With SOGGA, we obtain for a $\mathrm{Si_{As}}$ center in platinum palladium arsenide PtPd$_{5}$As (space group P4/mmm) (substituted fraction x = 1/4) an electronic DOS in a window of about ±0.4 eV centered on the Fermi energy of 0.874 states/eV per atom.
With PBEsol, we obtain for a neutral Ga vacancy in URuGa (space group P31m) (27-atom cell) an average outward displacement of the defect's nearest neighbors of -0.229 Å and a max. displacement of host atoms of 1.862 Å.
Calculations on the (110) surface of MgNi2Al (space group Fm-3m) (10.3 Å film) with r2SCAN yield a surface energy σ of 1.52 J m-2.
With r2SCAN, we obtain for a $\mathrm{Al_{Zn}}$ center (next to 2 Zn) in Sr-Zn-Ga compound Sr$_{3}$Zn$_{3}$Ga (space group P$\bar{1}$) (substituted fraction x = 1/12) a substitutional energy of 0.03 eV.
With SevenNet-0 (machine-learned potential), we obtain for the Ti-Nb-Mo compound TiNb$_{2}$Mo$_{6}$ (space group P$\bar{3}$1m) an E$_{f}$ of -0.21 eV/atom.
Calculations on a neutral $\mathrm{Al_{Y}}$ center (11-fold site) in Y-Ga-Al compound Y$_{6}$Ga$_{2}$Al (space group P$\bar{6}$2m) (27-site supercell) with AM05 yield an electronic DOS in a window of about ±0.4 eV centered on the Fermi energy of 1.154 states/eV per atom.
Calculations on the Fe-Co-Pd-Cu compound Fe$_{4}$CoPd$_{2}$Cu (space group P4/mmm) with r2SCAN yield an electronic DOS in a window of about ±0.4 eV centered on the Fermi energy of 0.782 states/eV per atom, a spin polarization near E$_{F}$ of -66.31 % and a largest on-site spin moment of 2.984 μB.
With HSE06, we obtain for Mg7ZnSeTe7 (space group Pmm2) a volume of 32.2 Å³ per atom.
With HSE06, we obtain for La2Ir4Sn3Sb (space group P-4m2) an electronic DOS in a window of about ±0.4 eV centered on the Fermi energy of 0.348 states/eV per atom.
Calculations on a neutral $\mathrm{As_{i}}$ center in ordered Ta$_{0.5}$Nb$_{0.5}$As$_{1.25}$P$_{0.75}$ (space group Cm) (36-atom cell, chemical potentials of the pure elements) with r²SCAN+SOC (remark: doubtful: it includes the strain energy of another functional's geometry) yield an E$_{f}$ of 4.43 eV.
With r²SCAN+rVV10, we obtain for PbClI (space group P3m1) a volume of 36.2 Å³ per atom.
Calculations on Zn substituting for Ge in Ti5Ge2Bi (space group Fmmm) (1 in 8) with LDA (remark: doubtful: it includes the strain energy of another functional's geometry) yield a substitutional energy of 1.69 eV.
Calculations on Ge substituting for Ga in Fe3Ga2 (space group R-3m) (1 in 14) with PBEsol yield an electronic DOS in a window of about ±0.4 eV centered on the Fermi energy of 0.695 states/eV per atom, a spin polarization near E$_{F}$ of -29.47 %, a net μ$_{spin}$ per cell of 42.61 μB and a largest on-site spin moment of 2.272 μB.
Calculations on a 2D slab of SbSeO with HSE06 yield a VBM depth below vacuum of 5.33 eV.
With PBEsol, we obtain for the Ag-Cu-Ni-Sn compound AgCuNiSn (space group Ama2) an electronic DOS in a window of about ±0.4 eV centered on the Fermi energy of 0.428 states/eV per atom.
With PBEsol, we obtain for the Ce-Pt compound CePt (space group Cmcm) a volume of 22.4 Å³ per atom. As measured, it has a volume of 23.78 Å³/atom (diffraction).
Calculations on the (0 0 1) surface of scandium palladium phosphide ScPdP (space group Pnma) (11.2 Å thin film) with r²SCAN+SOC yield a theoretical E$_{g}$ of 0.00 eV.
With PBEsol, we obtain for a (100) thin film of MgK$_{2}$GeSe$_{4}$ (with a thickness of about 12 Å, orientation given in the ordered crystal's own axes) a CBM depth below vacuum of 3.73 eV.
With MS0, we obtain for a neutral $\mathrm{Vac_{W}}$ center (8-fold site) in Ta-W-Mo compound Ta$_{3}$W$_{2}$Mo (space group Pm) (36-site supercell) an electronic DOS in a window of about ±0.4 eV centered on the Fermi energy of 0.795 states/eV per atom.
With HSE06, we obtain for the Ir-Co-Al compound Ir$_{5}$CoAl$_{4}$ (space group P4/mmm) a theoretical E$_{g}$ of 0.00 eV.
Calculations on the potassium lithium thorium sulfide K$_{2}$Li$_{2}$ThS$_{4}$ (space group C2/m) with PBEsol (remark: doubtful) yield a harmonic mean of the directional hole effective masses of 4.100 m₀.
With HSE12s, we obtain for the (110) surface of CrFeSb4 (space group P2/m) (8.3 Å film) a theoretical E$_{g}$ of 0.00 eV.
Calculations on the (11-20) surface of SrNiCuSi (space group R3m) (8.1 Å film) with optPBE-vdW yield an electronic DOS in a window of about ±0.2 eV centered on the Fermi energy of 0.626 states/eV per atom.
With PBEsol, we obtain for a $\mathrm{Al_{Fe}}$ center (site 1 of 3) in Ti-Fe-Pd compound Ti$_{4}$Fe$_{3}$Pd (space group P4/mmm) (substituted fraction x = 1/12) a substitutional energy of 0.43 eV.
With PET-OMat-S (machine-learned potential), we obtain for the (001) surface plane of KAuCl4 (potassium tetrachloroaurate) (space group No. 14) (18.1 Å thick layer) a surface energy σ of 0.08 J m-2.
With r2SCAN, we obtain for a $\mathrm{Te_{Si}}$ center in MgSiO$_{3}$ ilmenite (substituted fraction x = 1/8) a substitutional energy of 8.57 eV.
With PBEsol, we obtain for the (0 0 1) surface of Hf-Fe-Co compound Hf$_{6}$Fe$_{5}$Co (space group Immm) (13.2 Å thin film) a WF of 4.34 eV.
With PET-OMat-S (machine-learned potential), we obtain for a $\mathrm{Sb_{Si}}$ center in TiZnSiO$_{5}$ (space group Cc) (substituted fraction x = 1/4) a substitutional energy of 6.05 eV.
Calculations on Sc$_{2}$PN (space group P4/mmm) with HSE06 yield a theoretical E$_{g}$ of 0.00 eV.
Calculations on the tin zinc mercury sulfide SnZnHg$_{2}$S$_{4}$ (space group P$\bar{4}$2m) with r2SCAN yield a volumetric mass density of 5.722 g/cc, a mean nearest-neighbour (NN) spacing of 2.464 Å, a unit-cell edge length a of 6.031 Å, a lattice parameter c of 5.692 Å, an avg. distance from Hg to its 4 NNs of 2.589 Å and an avg. distance from Zn to its 4 NNs of 2.357 Å.
With LDA, we obtain for NbRuNiAl (space group F-43m) (remark: doubtful: it includes the strain energy of another functional's geometry) an E$_{f}$ of -0.41 eV/atom.
Calculations on Ag2CuSnSe4(100) surface (space group No. 82) (11.7 Å thick layer) with r2SCAN yield a surface energy σ of 0.50 J m-2.